Computed values

Compound  Space group  System  experiment  Method  Remark  Result
WGeSi  #107  (100)-oriented surface, 6.5 Å film  -  GGA-PBEsol  -  density of states within about 0.2 eV of the Fermi level 0.741 states/eV per atom
Ge2Si5  Imm2  -  -  MS2  -  calculated widest gap near the Fermi level 0.847 eV; calculated gap between filled and empty levels 0.847 eV
silicon  -  (001)-oriented surface, 4.1 Å film, hydrogen-capped  -  GGA-PBEsol  -  ionization potential 5.58 eV
rock-salt YAs  Fm-3m  Si substituting for As, 1 in 16  -  r²SCAN  -  density of states within about 0.4 eV of the Fermi level 0.187 states/eV per atom
Bi₂Sb₂SeTe₅  -  neutral vacancy on the Te sublattice (next to 2 Bi and 1 Sb) in a sheet, 20-atom cell  -  r2SCAN+rVV10  doubtful  electron affinity 4.41 eV
Al₃Ga₃As₂Sb₄  #21  -  -  DFT-LDA  -  volume 26.0 Å³/atom
W₄SeS₇  -  neutral vacancy on the S sublattice (site 3 of 3) in a sheet, 36-atom cell  -  r²SCAN  doubtful  electron affinity 4.48 eV
molybdenum mononitride  #194  Mo-site Cr (site 1 of 2), 1 in 16  -  GGA-PBEsol  doubtful  density of states within about 0.4 eV of the Fermi level 0.455 states/eV per atom
HfZrGe2O8  P422  -  -  GGA-PBE  doubtful  hole mass (harmonic mean over directions) 2.086 m_e
Zr₂InC MAX phase  -  -  -  LAK  -  density of states within about 0.4 eV of the Fermi level 0.276 states/eV per atom
potassium silver bismuth antimonide (K₂AgBiSb₂)  #115  Bi-site Pb, 1 in 4  -  GGA-PBEsol  -  lattice constant a 4.932 Å; lattice constant c 8.128 Å; mean distance from the doped site to its 4 nearest neighbours 3.005 Å; change in volume per atom -0.106 %
indium gallium aluminum antimonide (InGa₄Al₂Sb₇)  #1  neutral vacancy on the Ga sublattice (site 4 of 4), 28-atom cell, from the pure elements  -  MACE-MPA-0 (machine-learned potential)  -  formation energy 1.53 eV
magnesium cadmium zinc oxide (Mg₂CdZnO₄)  #8  (010)-oriented surface, 6.7 Å film  -  r²SCAN  -  calculated smallest direct gap 2.186 eV
GeSi₅N₈  #6  neutral vacancy on the N sublattice (site 8 of 8), 28-atom cell  -  DFT-LDA  doubtful  net spin moment of the cell 0.481 μB; largest spin moment on one atom 0.066 μB
arsenic(III) telluride  #12  -  volume 28.47 Å³/atom (diffraction)  PET-OMat-S+D3(BJ) (machine-learned potential)  -  volume 27.6 Å³/atom
hexagonal pentatantalum trisilicide  #193  Ta-site Sc (8-fold site), 1 in 20  -  GGA-PBE  -  density of states within about 0.4 eV of the Fermi level 0.652 states/eV per atom
lead(II) selenide  #63  ultrathin sheet, 2 layers  bulk PbSe (rocksalt, Fm-3m): smallest direct gap 0.29 eV (300 K)  HSE06@PBE  -  calculated smallest direct gap 1.554 eV
manganese phosphide  #62  (001)-oriented surface, 5.8 Å film  bulk MnP (Pnma): band gap 0 eV (a metal, no gap)  DFT-LDA  -  calculated band gap 0.00 eV
beta-Si3N4  P63/m  (0001) surface, 5.8 Å film  -  GGA-PBE  -  ionization potential 6.17 eV
hafnium aluminum germanide (Hf₈Al₃Ge)  #89  -  -  PET-OMat-S (machine-learned potential)  -  bulk modulus 114 GPa
scandium gallium nitride (ScGaN₂)  #166  (112̄0)-oriented surface, 4.6 Å film  -  DFT-LDA  -  ionization potential 4.10 eV
PdTeSe  #156  -  -  DFT-LDA  -  density of states within about 0.2 eV of the Fermi level 0.434 states/eV per atom; mean Fermi velocity 5.916 10⁵ m/s
Mn-Re-Ni-In compound MnReNi₄In₂  #123  -  -  GGA-PBE  -  density of states within about 0.4 eV of the Fermi level 0.806 states/eV per atom; spin polarisation near the Fermi level -12.03 %; largest spin moment on one atom 3.748 μB
GaSi₅N₈  #2  far pair  -  GGA-PBEsol  doubtful: it includes the strain energy of another functional's geometry  interaction energy of the pair (negative for attraction) -0.189 eV